{"compound": "BeCdSSe", "space_group": "P3m1", "method": "MS-B86bl", "volume [Å³ per atom]": 21.5}
{"compound": "ZrNbCN", "space_group": "R3m", "method": "HSE06 hybrid DFT", "volume [Å³ per atom]": 11.5}
{"compound": "HgCdTe₂", "space_group": "R3m", "method": "HLE17", "theoretical E_gap [eV]": 0.34}
{"compound": "Cd₄S₃Te", "space_group": "Cm", "method": "PET-OMAD-S (machine-learned potential)", "remark": "without LO-TO splitting", "highest Γ-point phonon frequency [cm-1]": 278}
{"compound": "L10 CuPd", "space_group": "P4/mmm", "method": "DFT (PBEsol)", "volume [Å³ per atom]": 13.0, "lab value": "CuPd (Pm-3m): volume = 13.34 Å³/atom (diffraction)"}
{"compound": "CuMgO₂", "space_group": "P4/mmm", "method": "DFT (PBEsol)", "volume [Å³ per atom]": 10.0}
{"compound": "rocksalt TaC", "system": "under +2.25% shear between [001] and [110]", "method": "DFT (PBEsol)", "dimensionless electron–phonon coupling λel-ph": 0.767, "electron mean free path (EMFP) at 300 K [nm]": 4.719, "lab value": "unstrained TaC (Fm-3m): electron–phonon coupling constant = 0.62"}
{"compound": "ZrHfGe₂O₈", "space_group": "I4̄m2", "system": "under biaxial strain of +1.6% in the (100) plane", "method": "optB88-vdW", "theoretical E_gap [eV]": 4.13}
{"compound": "IrRu₅CrTi", "space_group": "Amm2", "method": "DFT (PBEsol)", "volume [Å³ per atom]": 13.4}
{"compound": "Hf3TiC2N2", "space_group": "Cmmm", "method": "PET-OMat-S (machine-learned potential)", "minimum optical phonon frequency ω_min at the Γ point (imaginary modes negative) [cm-1]": 95.38}
{"compound": "Bi₂ZnSr₂", "space_group": "Cmc2₁", "method": "HSE06 hybrid DFT", "volume [Å³ per atom]": 34.2}
{"compound": "Sr₂AsCl", "space_group": "R3̄m", "method": "SevenNet-l3i5 (machine-learned potential)", "volume [Å³ per atom]": 31.9}
{"compound": "ScSbS", "space_group": "P4/nmm", "method": "HSE06 hybrid DFT", "incompressibility [GPa]": 65}
{"compound": "TaTl₂FrO₄", "space_group": "I4̄2m", "method": "MS1", "theoretical E_gap [eV]": 1.39}
{"compound": "W₂GeSi₃", "space_group": "C2", "method": "r2SCAN meta-GGA", "formation enthalpy [eV/atom]": -0.04}
{"compound": "InGeS3", "space_group": "P-31m", "method": "BEEF-vdW", "formation enthalpy [eV/atom]": -0.48}